Simulation summary

[LDA] ScNaTe₂ (No. 160): computed band gap = 0.73 eV [measured: ScNaTe2 (R-3m): band gap = 1.2 eV (powder, optical absorption)]
[GGA-PBEsol] DyTi₂Co₂ (No. 139), -0.75% uniaxial strain along [100]: magnetic moment = 0.97 μB per atom
[GGA-PBEsol] InCuOS (No. 166) (remark: without LO-TO splitting): top zone-centre optical mode = 447 cm-1
[LDA] InAl₂P₂Sb (No. 8): computed band gap = 0.97 eV
[MS0] HfAuZn (P-6m2): mean atomic volume = 16.9 A^3/atom
[RS-DDH] zinc-blende CdTe, +1% uniaxial strain along [001]: computed minimum direct band gap = 1.277 eV [measured: unstrained CdTe (F-43m): band gap = 1.4 eV (298 K, direct)]
[r²SCAN] ReOs7 (P-6m2): near-Fermi-level density of states (DOS, window half-width ≈ 0.4 eV) = 0.545 states/eV per atom, shear modulus (VRH average) = 276.7 GPa, Young's modulus E in the Hill approximation = 684.4 GPa, highest phonon frequency at q = 0 for the cell used in the calculation = 216.3 cm-1, alloy formation energy referenced to the P63/mmc phases of rhenium and osmium = -46.59 meV per atom, Poisson's ratio (Voigt–Reuss–Hill average) = 0.237
[SCAN+rVV10] InP (No. 136): mean atomic volume = 26.7 A^3/atom [measured: InP (F-43m): volume = 25.03 Å³/atom (diffraction)]